Computed values

crystal; symmetry; experimental value; theory; result
trigonal Ge5Sb2Te8; -; -; r2SCAN+rVV10; ΔHf -0.06 eV/atom
tetragonal Ga3AlN4(110) surface; No. 121; -; DFT (r2SCAN); γ_surf 2.16 J/m²
half-Heusler HfCoSb; No. 216; Young's modulus 192 GPa (sound velocities); DFT (r2SCAN); "modulus of elasticity in shear 92 GPa; E-modulus 229 GPa"
rhombohedral Ca3LaTa4C2N6(01-12) surface; No. 166; -; DFT (r2SCAN); γ_surf 1.02 J/m²
tetragonal GaSn2Br5; No. 140; -; hybrid DFT (HSE06); computed direct band gap 3.04 eV
tetragonal magnesium orthogermanate; No. 122; Mg2GeO4 (Fd-3m): volume 10.01 Å³/atom (diffraction); first-order quasi-harmonic phonons in HSE06 (with r2SCAN's k-mesh correction); "HSE06 volume at 300 K including vibrational effects 12.23 Å3/atom; fraction of the positive contribution to thermal expansion canceled by modes with negative Grüneisen parameters at 300 K (HSE06) 50 %"
tetragonal Cs2PbGe; No. 112; -; DFT (r2SCAN); "calculated density 4.91 g/cc; E_hull (compound itself excluded from the hull) 10 meV atom⁻¹; cohesion energy 2.37 eV/atom"
V4CAs3; P63/mmc; -; DFT (r2SCAN); ΔHf -0.57 eV/atom
Zn3TiSn2N6; Pmc21; -; DFT (r2SCAN); B0 159 GPa
rhombohedral Ca2TeSe; No. 166; -; hybrid DFT (HSE06); computed band-gap energy 2.30 eV
orthorhombic SrMg(TeO3)2; No. 62; -; DFT (r2SCAN); "modulus of elasticity in shear 19 GPa; E-modulus 47 GPa"
cubic ZnPd3Se4(321) surface; No. 218; -; DFT (r2SCAN); γ_surf 0.83 J/m²
hexagonal Ti3MnB8; No. 191; -; DFT (r2SCAN); ΔHf -0.92 eV/atom
rhombohedral Ge13Te10S3; No. 146; -; r2SCAN+rVV10; ΔHf -0.06 eV/atom
orthorhombic CdZnO2; No. 33; -; r2SCAN, an upper bound; "energy gain from the polar distortion 48.4 meV atom⁻¹; polarisation switching energy barrier Eb 48.4 meV atom⁻¹"
CaCu3O4; Pm-3n; -; r2SCANh; magnetic moment 0.00 Bohr magnetons per atom